First-principles data

compound & symmetry & case & expt. & functional & bulk elastic modulus [GPa] \\
\hline
cristobalite-type BAsO4 & I-4 & - & bulk modulus 49 GPa (powder, high-pressure X-ray diffraction) & DFT-r2SCAN & 58 \\
PaO2Br & Cmcm & - & - & DFT-r2SCAN & 40 \\
PbCu2MoO6 & #61 & - & - & r2SCAN+U & 53 \\
K5MnZrNbO5F6 & #113 & - & - & r2SCAN+U+rVV10 & 81 \\
Mo3FeNi2C & Fd-3m & - & - & DFT-r2SCAN & 241 \\
MgGa2SiP4 & #121 & - & - & r2SCAN+rVV10 & 85 \\
Hf3TaC4 & R-3m & - & - & DFT-r2SCAN & 269 \\
Ni2(SeO3)Cl2 & Pnma & - & - & r2SCAN+U & 70 \\
MnFeNi6 & #225 & - & - & DFT-r2SCAN & 202 \\
Rh4PbBi3 & #187 & - & - & DFT-PBEsol & 133 \\
Y3AlO6 & Cmc21 & - & - & DFT-r2SCAN & 152 \\
TiB4 & Immm & - & - & DFT-PBEsol & 233 \\
HgAl2GeSb4 & #121 & - & - & DFT-r2SCAN & 52 \\
Lu2Ir5InB2 & #65 & - & - & DFT-r2SCAN & 203 \\
ThBiSb & #139 & - & - & DFT-PBEsol & 75 \\
AgIr3O8 & #3 & - & - & DFT-r2SCAN & 198 \\
Cd4SeS3 & #31 & - & - & r2SCAN+rVV10 & 61 \\
As2SeS2 & #4 & - & - & r2SCAN+rVV10 & 19 \\
niobium-germanium & #86 & - & - & DFT-r2SCAN & 185 \\
Sr3BN3 & P4/mmm & - & - & DFT-r2SCAN & 72 \\
Tl2Pb2O3 & #199 & - & - & DFT-r2SCAN & 4 \\
NaSnSi2As3 & #173 & - & - & DFT-r2SCAN & 47 \\
MgZnBe4N4 & #164 & - & - & DFT-r2SCAN & 205 \\
NbCu2 & #191 & spin-paired calculation & - & DFT-r2SCAN & 182 \\
La4Ge3 & I-43d & - & - & DFT-r2SCAN & 52 \\
MgAl3Si5 & #215 & - & - & DFT-r2SCAN & 75 \\
Bi4Pt4O13 & #216 & - & - & DFT-r2SCAN & 184 \\
Na4Li8Sn3Sb & #186 & - & - & DFT-r2SCAN & 25 \\
Fe4Co4Al5Si3 & #215 & - & - & DFT-r2SCAN & 229 \\
La2HfO2N2 & #55 & - & - & DFT-r2SCAN & 162 \\
In3Se4 & #12 & - & - & r2SCAN+rVV10 & 47 \\
C15 ZrCr2 & Fd-3m & - & bulk modulus 162 GPa (C15) & DFT-PBEsol & 194 \\